[TASK] GeTe2 (space group Fdd2), -1.5% biaxial strain in the (001) plane: calculated band gap = 1.28 eV [experiment: GeTe2 (phase not stated): optical gap 0.81 eV (film, annealed at 120 °C, partly crystallised, Tauc plot)]
[PBEsol] Al2InP2Sb (space group Imm2), on the lattice of InAl2P2As (remark: doubtful: the gap is so narrow that the bands may be crossed or inverted): calculated band gap = 0.07 eV
[PBEsol] AgSc2P2O (space group C2/m), on the lattice of La2AgP2O: calculated band gap = 0.20 eV
[PBE0] ZnSr2O3 (space group Pnma): calculated band gap = 5.02 eV
[HSEsol] Pd3MgIn2 (space group P-3m1): calculated band gap = 0.00 eV
[HSE06] CsRb2NbSe3Te (space group Cm), +3% uniaxial strain along [010]: calculated band gap = 2.63 eV
[HSE06] rutile GeO2: calculated band gap = 3.78 eV [experiment: band gap 4.68 eV (rutile, 10 K, optical absorption)]
[HSE06] LaAg4In (space group F-43m): calculated band gap = 0.26 eV